First-principles data

| compound | space group | case | experimental value | method | remark | result |
|---|---|---|---|---|---|---|
| Mn-Fe-Pt compound MnFe4Pt5 | P2/m | - | - | PBEsol | not the ground state | density 15.34 g/cm³; mean distance to the nearest neighbour 2.644 Å; lattice constant a 6.549 Å; lattice constant b 2.712 Å; lattice constant c 7.890 Å; β of the conventional cell 104.5 ° |
| Nb3AsP2 | Cm | Cm-type order, 50% pairs of dissimilar atoms | - | r2SCAN | - | density 6.985 g/cm³; mean distance to the nearest neighbour 2.552 Å; lattice constant a 12.04 Å; lattice constant b 3.374 Å; lattice constant c 10.13 Å; β of the conventional cell 106.3 ° |
| Ag-In-Ga-Bi compound Ag9InGaBi | P3m1 | - | - | AM05 | - | volume 18.3 Å³/atom |
| Sb3InO4Se2 | Amm2 | - | - | PET-OMat-S (machine-learned potential) | - | volume 17.3 Å³/atom |
| α-diplatinum silicide | - | - | - | MACE-MPA-0 (machine-learned potential) | doubtful | lowest optical phonon at the zone centre (negative if imaginary) 150.8 cm⁻¹ |
| Sc2SrB2O7 | R32 | - | - | PBEsol | doubtful | hole mass (harmonic mean over directions) 4.729 m_e |
| SrPdF4 (strontium palladium fluoride) | I4/mcm | - | - | PBE | doubtful | hole mass (harmonic mean over directions) 5.013 m_e |
| NiPt3GeSi3 | Pm | - | - | PBE | - | formation energy -0.57 eV/atom |
| HfZrSe4 (hafnium zirconium selenide) | - | 2D slab, +2.4% in-plane uniaxial strain perpendicular to the shortest lattice vector, other dimensions fixed | - | PBEsol | - | electron affinity 5.13 eV |
| ReWS2Se2 | P3m1 | - | - | LDA | doubtful: it includes the strain energy of another functional's geometry | formation energy -0.53 eV/atom |
| Si5CGe4 | R3m | -1% uniaxial strain along [0001] | - | r2SCAN | - | mean transverse strain 0.174 % |
| NbReS4 | P-6m2 | at 0.5 GPa | - | rev-vdW-DF2 | - | density of states within about 0.2 eV of the Fermi level 0.760 states/eV per atom |
| In4GaP5 (indium gallium phosphide) | Cm | -1.5% biaxial strain parallel to (010) | - | LDA | - | hole mass (harmonic mean over directions) 0.162 m_e; energy relative to the unstrained cell 4.985 meV/atom; mean in-plane stress, positive in tension -2.219 GPa |
| Ge3Si | P-6m2 | uniaxial [0001] strain of +2% | - | PBE | - | lowest optical phonon at the zone centre (negative if imaginary) 51.44 cm⁻¹ |
| CuLuNBr | P3m1 | at the lattice parameters of LuCuNI | - | HSE06 | - | calculated band gap 2.98 eV |
| lead monosulfide | Cmcm | - | PbS (Fm-3m): hole mass = 0.1 m_e (approximate) | r²SCAN+rVV10 | - | hole mass (harmonic mean over directions) 0.220 m_e |
| La2CoCuSb4 (lanthanum cobalt copper antimonide) | P-4m2 | - | - | PET-OMat-S (machine-learned potential) | - | formation energy -0.66 eV/atom |
| GeBi2Sb2Se7 | P-3m1 | - | - | HSE06@PBE | doubtful: the step to a band edge, which was taken from another method's bands, may not hold here | calculated smallest direct gap 0.271 eV |
| Gd2Ni8P (gadolinium nickel phosphide) | Amm2 | - | - | PBE+U | - | magnetic moment 1.23 μB/atom |
| CaTiO3 | Pm-3m | on the lattice of CaZrO3 | unstrained CaTiO3 (orthorhombic perovskite, Pnma): smallest direct gap = 3.5 eV (Gamma-Gamma, approximate) | GW (G0W0 from LDA) | - | calculated smallest direct gap 3.322 eV |
| HfSSe | P3m1 | - | - | LDA | - | volume 22.0 Å³/atom |
| BiSbSeTe2 | C2/m | -0.8% biaxial strain parallel to (100) | - | r²SCAN+D3(BJ) | - | energy relative to the unstrained cell 1.044 meV/atom; mean in-plane stress, positive in tension -0.647 GPa |
| Ti-V-Fe compound TiVFe2 | P4/mmm | - | - | MACE-MPA-0 (machine-learned potential) | - | bulk modulus 160 GPa |
| BaSrMg4Bi4 | P-3m1 | +1.2% uniaxial strain along [1-100] | - | PBEsol | - | electron effective mass 0.03 m_e |
| CrFeB4 | P-6m2 | - | - | TPSS | - | calculated band gap 0.00 eV |
| PbSrNb2O6 (lead strontium niobium oxide) | I-42m | - | - | PBE | without LO-TO splitting | highest zone-center phonon 695 cm-1 |
| BiVSe4 (bismuth vanadium selenide) | P-6m2 | - | - | PBE | - | magnetic moment 0.17 μB/atom |
| Hg7SeSTe5 | Cm | - | - | LDA | - | shortest distance from Te to its first shell of neighbours 2.762 Å; longest distance from Te to its first shell of neighbours 2.803 Å |
| K2MgHfO4 | C2/m | +2% uniaxial strain along [001], other dimensions held | - | PBEsol | - | calculated band gap 3.78 eV |
| rhombohedral barium metatitanate | - | under biaxial strain of +4.5% in the (0001) plane, other dimensions fixed | unstrained BaTiO3 (trigonal perovskite, R3m): static permittivity = 500 (173 to 203 K, approximate, below 100 MHz) | PBEsol | - | static dielectric constant 29.6 |
| Sc4Al3N7 | R-3m | -3% biaxial strain in the (0001) plane | - | PBEsol | - | hole mass (harmonic mean over directions) 0.493 m_e; energy relative to the unstrained cell 33.46 meV/atom; mean in-plane stress, positive in tension -18.62 GPa |
| monoclinic tungstia | P21/c | +1.6% biaxial strain parallel to (001) | WO3 (monoclinic, P21/c): a = 7.297, b = 7.528, c = 7.68 Å (powder, P21/n setting, XRD Rietveld refinement, on the paper's own axes); unstrained WO3 (P21/c): density = 7.27 g/cm³ (X-ray density) | PBEsol | - | lattice constant a 7.745 Å; lattice constant b 7.618 Å; lattice constant c 7.597 Å; density 6.871 g/cm³; mean distance to the nearest neighbour 1.809 Å; shortest distance from W to its first shell of neighbours 1.795 Å |